Simulation summary

r²SCAN gives orthorhombic WSi₂C₃ (Cmc2₁) an atomic volume of 11.0 A^3/atom. GGA-PBEsol predicts that monoclinic scandium pyrogermanate (C2/c) has an atomic volume of 12.4 A^3/atom. SevenNet-0 (machine-learned potential) predicts that tetragonal CdLiPS₄ (I4̄) has an atomic volume of 24.1 A^3/atom. GGA-PBEsol predicts that tetragonal AlCuAg₂Se₄ (I4̄) (uniaxial strain ∥ [001]: +1.2%) has an atomic volume of 23.2 A^3/atom. HSE06+D3 predicts that monoclinic ordered NbReS₃.₅Te₀.₅ (Pm) (uniaxial strain ∥ [010]: +1.5%) has an atomic volume of 19.2 A^3/atom. r²SCAN predicts that CaMgSi2P4 (I-4) has an atomic volume of 21.2 A^3/atom. GGA-PBEsol gives rutile-type ruthenium(IV) oxide an atomic volume of 10.3 A^3/atom. In the lab, it shows a volume of 10.45 Å³/atom (diffraction). PET-OMat-S (machine-learned potential) gives PdIr3GeSi3 (R3) an atomic volume of 14.1 A^3/atom. GGA-PBEsol gives rhombohedral HgPd₄O₈ (R3̄m) an atomic volume of 14.5 A^3/atom. LDA predicts that monoclinic indium monotelluride (C2/m) has an atomic volume of 32.6 A^3/atom. Experimentally, InTe (Fm-3m) has a volume of 29.22 Å³/atom (diffraction). GGA-PBEsol gives hexagonal CuW₂ (P6₃/mmc) an atomic volume of 14.3 A^3/atom. GGA-PBEsol gives tetragonal CoRu₃WTi₃ (P4mm) an atomic volume of 13.9 A^3/atom. HSEsol gives hexagonal MoTaC₂ (P6̄m2) an atomic volume of 10.6 A^3/atom. r2SCAN+D3(BJ) predicts that InAl5P6 (C222) has an atomic volume of 21.0 A^3/atom. MACE-MPA-0 (machine-learned potential) predicts that rhombohedral Al₂Ga₄N₃AsP₂ (R3) (+2.4% (0001) biaxial strain) has an atomic volume of 16.3 A^3/atom. MACE-MPA-0 (machine-learned potential) predicts that Ag5Cu2Au (P1) has an atomic volume of 16.6 A^3/atom.